Simulation summary

Li3Tl in Fm-3m, #225 / DFT-PBEsol / volume: 17.8 Å³/atom [measured: volume = 18.55 Å³/atom (diffraction)]
Ba2CaTaSe6 in C2/m, #12 / SevenNet-0 (machine-learned potential) / volume: 30.3 Å³/atom
ZrNb3Se8 in R-3m, #166 / r2SCAN+rVV10 / volume: 23.5 Å³/atom
ordered Ge0.75Si0.25 in P21/m, #11 / DFT-r2SCAN / volume: 22.0 Å³/atom
Ta5AgIn4 in P4/mmm, #123, at 16 GPa / PET-OMAD-S (machine-learned potential) / volume: 16.9 Å³/atom
ordered Mg0.5Zn0.5O in Cm, #8 / DFT-PBEsol / volume: 11.9 Å³/atom
C2N4O4Se3 in C2/c, #15 / rVV10 / volume: 15.9 Å³/atom
ZrNbCoSi2 in I-4m2, #119 / mBEEF / volume: 15.7 Å³/atom
Bi2O3 in P-421c, #114 / DFT-r2SCAN / volume: 17.3 Å³/atom [measured: volume = 16.88 Å³/atom (diffraction)]
Co2PdSiO4 in Fmm2, #42, -3% (001) biaxial strain / DFT-r2SCAN / volume: 11.5 Å³/atom
HfTi3Bi2P2 in P3m1, #156 / r2SCAN+rVV10 / volume: 19.3 Å³/atom
brownmillerite Sr2In2O5 in Ima2, -0.5% uniaxial strain along [010] / DFT-PBEsol / volume: 15.3 Å³/atom [measured: unstrained Sr2In2O5 (Ima2): volume = 15.46 Å³/atom (diffraction)]
HfNbF6 in P4/mmm, #123, P4/mmm chemical order, 67% hetero-pairs / DFT-r2SCAN / volume: 17.7 Å³/atom
ordered CoGa0.75Al0.25 in R-3m, #166, at 4.5 GPa / HSEsol / volume: 10.8 Å³/atom
C2H2N6O4 in P21/c, at 4.5 GPa / DFT (LDA) / volume: 8.8 Å³/atom [measured: C2H2N6O4 (P21/c) at ambient pressure: volume = 11.47 Å³/atom (293 K, diffraction)]
InVO4 in Cmcm, #63 / PET-MAD-S 1.6 (machine-learned potential) / volume: 13.6 Å³/atom [measured: volume = 13.53 Å³/atom (diffraction)]
K2H2Te in C2/c, #15 / DFT-HSE06 / volume: 27.8 Å³/atom
LuNi2 Laves phase in Fd-3m, #227 / AM05 / volume: 14.1 Å³/atom [measured: volume = 14.81 Å³/atom (diffraction)]
Sr2Pd3O5 in Cmmm, #65, at 15 GPa / DFT-r2SCAN / volume: 12.6 Å³/atom
Heusler MnCo2Si in Fm-3m, #225 / PET-OMat-S (machine-learned potential) / volume: 11.2 Å³/atom [measured: volume = 11.09 Å³/atom (diffraction)]
C12H12S4 in P21/c, #14, at 4 GPa / HSE06+D3(BJ) / volume: 8.5 Å³/atom [measured: C12H12S4 (P21/c) at ambient pressure: volume = 10.66 Å³/atom (296 K, diffraction)]
AcLaTl2Te3Se in C2/m, -0.5% biaxial strain in the (001) plane / DFT-HSE06 / volume: 38.0 Å³/atom
Hf4ZrSnN8 in Amm2, #38, under uniaxial strain of -2.4% in the [010] direction / SevenNet-l3i5 (machine-learned potential) / volume: 12.0 Å³/atom
Mn2AlB2 MAB phase in Cmmm, #65, under uniaxial strain of -2% in the [001] direction / DFT-r2SCAN / volume: 8.8 Å³/atom [measured: unstrained Mn2AlB2 (Cmmm): volume = 9.35 Å³/atom (diffraction)]
Co5Pd3 in R3m, #160 / DFT-r2SCAN / volume: 12.6 Å³/atom
MgHg2Zn3Te6 in P3m1, #156 / DFT-HSE06 / volume: 31.9 Å³/atom
Na2IrF6 in P-31m, #162, at 15 GPa / DFT-r2SCAN (remark: doubtful: the run may have ended in a false, metastable or unconverged electronic or spin state) / volume: 10.9 Å³/atom
AlNb2Mo in Fm-3m, #225 / DFT-r2SCAN / volume: 16.8 Å³/atom
Au4Zn in I4/mmm / MACE-MPA-0 (machine-learned potential) / volume: 17.4 Å³/atom
Ni5Pd in P4/mmm, #123 / DFT-PBEsol / volume: 11.2 Å³/atom
trirutile-type Li2TiF6, +2.4% (100) biaxial strain / PET-MAD-S 1.6 (machine-learned potential) / volume: 10.9 Å³/atom [measured: unstrained Li2TiF6 (P42/mnm): volume = 10.64 Å³/atom (diffraction)]
MnGeSe4 in C2/m, #12 / r2SCAN+rVV10 / volume: 21.9 Å³/atom